* zinc-blende gallium(III) antimonide: HSEsol calculated band gap 0.89 eV [measured: band gap 0.75 eV (zincblende, 300 K)]
* ZrSiO4 in I41/amd: revPBE (remark: of the electrons alone, at long wavelengths) refractive index 2.04, birefringence 0.0646 [measured: refractive index 1.95 (zircon, average), size of the birefringence 0.055 (zircon, single crystal, visible)]
* perovskite potassium trifluorozincate: AM05 volume 13.6 Å³ per atom [measured: volume 13.29 Å³/atom (diffraction)]
* B2 ScRu: PET-OMATPES (a learned potential that was trained on r²SCAN), at its own relaxed structure and not DFT's formation energy -0.56 eV per atom [measured: formation enthalpy -0.4612 eV/atom (powder, direct synthesis calorimetry)]
* cubic cadmium(II) oxide in Fm3̄m, #225: GGA-PBEsol lattice constant a 4.689 Å [measured: a = 4.695 Å (cubic)]
* cubic Cu₃CdTi₄O₁₂ in Im3̄, #204: HSE formation energy -2.22 eV per atom
* A-type praseodymium sesquioxide: r²SCAN+rVV10 lattice constant a 3.888 Å, lattice constant c 6.041 Å [measured: a = 3.858, c = 6.012 Å (hexagonal)]
* B1 sodium fluoride: AM05 TO phonon at Γ 225 cm⁻¹ [measured: zone-centre TO phonon 244 cm⁻¹ (cubic)]
* rock-salt strontium sulphide, on the r2SCAN+rVV10 structure: r²SCAN+rVV10 with independent particles and HSE06's gap, at long wavelengths refractive index 2.07, birefringence 0.000 [measured: refractive index 2.107 (at 589 nm, 298 K)]
* KOs2O6 in Fd-3m: optB86b-vdW spin moment of Os 0.00 μB
* α-trilithium nitride, on the r2SCAN structure: QSGW with the vertex calculated least direct gap 3.13 eV
* delta-molybdenum mononitride in P6₃mc, #186: BLYP net magnetic moment 0.00 μB per atom
* CoSb2O6 in P42/mnm: r²SCAN cohesive energy 4.46 eV per atom
* orthorhombic perovskite terbium orthoferrite: B3LYP electronic permittivity 5.32 [measured: electronic permittivity 4.82 (orthorhombic perovskite, single crystal, along a, 300 K, infrared reflectivity fit)]
* monoclinic tetraboron carbide in Cm, #8: RPBE formation energy -0.09 eV per atom [measured: B4C (R-3m): formation enthalpy -17.1 kcal/mol (298 K)]
* Li(H2SeO3)(HSeO3) in Pc: AM05 calculated band gap 4.41 eV [measured: optical gap 4.9 eV (single crystal, 293 K, optical absorption edge)]